Calculated properties

Formula & Symmetry & Case & Theory & Remark & Result & measured \\
\hline
YNi5 & P6/mmm & - & PBE & - & density of states within about 0.4 eV of the Fermi energy 1.102 states/eV per atom; spin polarization near the Fermi level -26.39 %; highest spin moment of any atom 0.300 Bohr magnetons & - \\
In2Al2P3As & Amm2 & - & GLLB-SC & - & CBM effective mass 0.32 m₀ & - \\
tetradymite-type Bi2Te2Se & - & 2D form, N = 3 layers & PET-OMat-S+D3(BJ) (machine-learned potential) & - & cleavage energy E_cl 0.4 J m-2 & - \\
Si3Ge5 & P-43m & - & PBEsol & - & mean atomic volume 22 Å^3/atom & - \\
Y3GaO6 & R3 & - & SevenNet-0 (machine-learned potential) & - & shear sound speed (polycrystalline) 3.287 km s⁻¹; Debye characteristic temperature from elastic data 459.6 K & - \\
La3ScGe3 & P-6m2 & Ti substituting for Sc, 1 in 4 & PET-OMat-S (machine-learned potential) & - & substitution energy 0.6 eV & - \\
NbWSe2Te2 & P3m1 & P substituting for Se (next to 3 Nb), 1/8 substitution & PET-OMat-S (machine-learned potential) & doubtful: it includes the strain energy of another functional's geometry & substitution energy 1.2 eV & - \\
Al2NP & R3m & - & PET-OMat-S (machine-learned potential) & without LO-TO splitting & highest Γ-point phonon frequency 631 cm^-1 & - \\
cubic platinum dibismuthide & - & neutral Bi self-interstitial, calculated in a cell of 24 atoms & PBEsol & - & largest displacement of a host atom 1.862 Å & - \\
3R-tungsten disulphide & - & 2D form, 1L nanosheet & LDA & - & E_vac − E_VBM 5.9 eV & WS2 (R3m): ionisation energy 5.74 eV (film, 1 layer) \\
InGa3AlAs5 & Imm2 & Si substituting for As (site 5 of 5), 10% Si & PBE & - & unit cell dimension a 4.106 Å; lattice parameter b 4.095 Å; unit-cell parameter c 29.37 Å; average distance from the dopant site to its 4 nearest neighbors 2.434 Å; relative change in volume per atom -0.438 % & - \\
NdB6 (neodymium hexaboride) & Pm-3m & (110) surface plane, 5.8 Å slab & PBEsol & - & spin polarization near the Fermi level 70.17 %; highest spin moment of any atom 3.311 Bohr magnetons & - \\
Al3PAs2(010) slab & Cc & 17.9 Å slab & SCAN & doubtful: it includes the strain energy of another functional's geometry & γ_surf 1.0 J m-2 & - \\
PtAuSn8 & - & thin (010)-oriented layer, roughly 12 angstroms thick, using the ordered phase's crystallographic axes, outermost tin atoms replaced by lead & HSE06 & - & calculated bandgap 0.0 eV & - \\
zincblende hafnium monocarbide & - & neutral Hf vacancy defect, 32-atom cell, Hf-rich growth conditions & r2SCAN & - & defect formation energy 8.7 eV & - \\
GeSb2Se4 & R-3m & neutral Ge vacancy defect, 28-atom supercell, elemental reference states & PBEsol & - & defect formation energy 1.0 eV & - \\
YNbSe4 & P-6m2 & neutral Se vacancy (next to 3 Nb), 24-atom cell & PBE+D3(BJ) & doubtful: the cell, or its vacuum, may be too small for this result & mean radial shift ⟨Δr⟩ of the defect's first neighbours (negative if inward) 0.239 Å; largest displacement of a host atom 0.598 Å & - \\
MgGePAs & R3m & (11-20) surface, 6.0 Å film & PBEsol & - & density of states within about 0.2 eV of the Fermi energy 0.538 states/eV per atom & - \\
chalcopyrite magnesium silicon nitride(110) slab & - & 6.5 Å slab & PBE0@PBE & - & calculated bandgap 4.4 eV & bulk MgSiN2 (Pna21): band gap 5.6 eV (X-ray emission and absorption) \\
NaLaZr2O6 & Cmmm & - & r2SCAN & - & E_f -3.4 eV per atom & - \\
lonsdaleite (carbon) & - & (10-10) surface plane, 6.5 Å thick hydrogen-passivated film & PBEsol & - & z_max − z_min of the non-H nuclei in the slab 5.006 Å; closest contact distance among atoms other than hydrogen 1.525 Å & - \\
WMoSe3Te & P3m1 & I substituting for Se (site 6 of 6), 16.7% I & HSE06 & doubtful & net spin magnetization integrated over the cell 0.038 Bohr magnetons; highest spin moment of any atom 0.029 Bohr magnetons & - \\
ZrPdSn & F-43m & Al substituting for Sn, 1 in 8 & r2SCAN & - & substitution energy 0.9 eV & - \\
ZrTiC2(010) slab & Pmmn & 9.0 Å slab & PBEsol & - & average distance from each atom to its closest neighbor 2.180 Å; extent of the slab's atomic coordinates along the surface normal 6.827 Å; shortest interatomic distance 2.098 Å & - \\